Computed values

Compound, Space group, System, observed, Theory, Remark, Result
CuAlSe2, P6_3/mmc, -, CuAlSe2 (I-42d): volume 21.54 Å³/atom (diffraction), DFT-HSE06, -, volume 22.0 Å³/atom
Co2Cu7Sn3, Imm2, -, -, DFT-PBEsol, -, magnetic moment 0.05 μB/atom
VCu2, Cmcm, -, -, DFT-r2SCAN, -, volume 12.1 Å³/atom
SrAg2GeS2Se2, P1, "P1 configuration, 56% heteroatomic pairs", -, DFT-r2SCAN, -, electron effective mass 0.24 m_e
C2H7NS, Cc, -, -, r2SCAN+rVV10+SOC, doubtful: it includes the strain energy of another functional's geometry, formation energy -0.22 eV/atom
BaSrPCl, R3m, -, -, optB88-vdW, -, volume 32.4 Å³/atom
Li2TlCl5, I4mm, -, -, DFT-PBEsol, -, extinction coefficient at 193 nm 0.154
GdRhGa, P-62m, -, -, DFT-r2SCAN, -, density of states within about 0.2 eV of the Fermi level 0.632 states/eV per atom; spin polarisation near the Fermi level 6.07 %; largest spin moment on one atom 6.844 μB
PuRh3, Pm-3m, +1.2% (111) biaxial strain, -, r2SCAN+SOC, -, "density of states within about 0.2 eV of the Fermi level 2.696 states/eV per atom; mean Fermi velocity 1.207 10⁵ m/s; energy relative to the unstrained cell 4.435 meV/atom; mean in-plane stress, positive in tension 3.614 GPa"
ThCu2As2, P-3m1, -, -, DFT-r2SCAN, -, volume 19.8 Å³/atom
PtZrVTe6, Cm, -, -, r2SCAN+rVV10, -, formation energy -0.59 eV/atom
BaCu, Pnma, -, -, WC, doubtful: it includes the strain energy of another functional's geometry, formation energy 0.03 eV/atom
Pb2SrCaS4, P2/m, -, -, DFT-HSE06, -, volume 26.1 Å³/atom
BaTiS3, Pm-3m, -, -, DFT-PBEsol, -, formation energy -1.73 eV/atom
HfTiVSe6, Cm, +3% uniaxial strain along [010], -, r2SCAN+D3(BJ), -, volume 22.7 Å³/atom
Ru2NiPtSi2, P4/mmm, -, -, optB86b-vdW, -, density of states within about 0.2 eV of the Fermi level 0.843 states/eV per atom; shear modulus (Hill average) 93.30 GPa; Young's modulus (Hill average) 246.6 GPa; elastic constant C11 333.9 GPa; elastic constant C12 168.0 GPa; elastic constant C13 176.7 GPa